r2SCAN+SOC gives PbSnGa₂Sr₃ (space group Imm2) a cell volume per atom of 31 Å³/atom.

HSE06 predicts that Pd₂Ta₅ (space group I4/mmm) (+2.4% biaxial strain in the (001) plane) has a cell volume per atom of 17 Å³/atom.

MACE-MPA-0 (machine-learned potential) predicts that GaInScN₃ (space group P3m1) (-0.75% uniaxial strain along [0001]) has a cell volume per atom of 11 Å³/atom.

Measurements on unstrained Ge (Fd-3m) find a volume of 22.63 Å³/atom (298 K, diffraction). optB88-vdW predicts that hexagonal-diamond germanium (-2% uniaxial strain along [1-100]) has a cell volume per atom of 24 Å³/atom.

PBEsol gives ZnCd₄S₃Se₂ (space group R3m) a cell volume per atom of 25 Å³/atom.

OFR2 predicts that PtTi₃N (space group Pm3̄m) has a cell volume per atom of 13 Å³/atom.

HSE06 gives Si4GeSn3 (space group Pmm2) (at 2 GPa) a cell volume per atom of 25 Å³/atom.

LDA gives Ca₂SeTe (space group R3̄m) a cell volume per atom of 27 Å³/atom.

PBEsol predicts that CdBe3S3Se (space group Pmm2) has a cell volume per atom of 17 Å³/atom.

When WS2 (R3m) is measured, the volume is 17.74 Å³/atom (diffraction). LDA predicts that rhombohedral tungsten(IV) sulfide has a cell volume per atom of 17 Å³/atom.

optB86b-vdW predicts that CsFrAt₂ (space group P4/mmm) (+0.8% biaxial strain in the (001) plane) has a cell volume per atom of 51 Å³/atom.

LDA predicts that Zn₂CaSi₂ (space group I4/mmm) has a cell volume per atom of 17 Å³/atom.